1. Ga5P4Sb (space group R3m, no. 160): GFN1-xTB (tight binding) shear modulus (Hill average) 29.32 GPa, Young's modulus (Hill average) 76.59 GPa, elastic constant C11 107.6 GPa, elastic constant C12 51.66 GPa, elastic constant C13 36.00 GPa, elastic constant C33 130.1 GPa
2. HgSe (space group P3221), -1.5% uniaxial strain along [1-100]: PBEsol volume 25.2 Å³/atom; vs lab value: unstrained HgSe (F-43m): volume = 27.98 Å³/atom (diffraction)
3. CdZn4S5 (space group R3m): Stillinger-Weber (force field) lowest optical phonon at the zone centre (negative if imaginary) 46.84 cm⁻¹
4. gold indium telluride AuInTe4 (space group C2/m, no. 12): PBEsol (remark: without LO-TO splitting) highest zone-center phonon frequency 157 cm-1
5. indium aluminum phosphide InAl3P4 (space group I4/mmm, no. 139): GFN1-xTB (tight binding) volume 18.2 Å³/atom
6. titanium zirconium lead selenide TiZrPbSe6 (space group R3, no. 146): vdW-DF3-opt2 density of states within about 0.2 eV of the Fermi level 0.755 states/eV per atom
7. gallium aluminum nitride Ga2AlN3 (space group I-4m2, no. 119), pressurized to 2.5 GPa: HSE06 theoretical smallest direct gap 3.854 eV; vs lab value: Ga2AlN3 (alloy, P63mc): band gap = 4.09 eV (film, photoluminescence peak)
8. manganese silicide MnSi (space group Pm-3m, no. 221): PET-OMAD-S (machine-learned potential) bulk modulus 233 GPa; vs lab value: MnSi (P213): bulk modulus = 167 GPa (X-ray diffraction in a diamond anvil cell)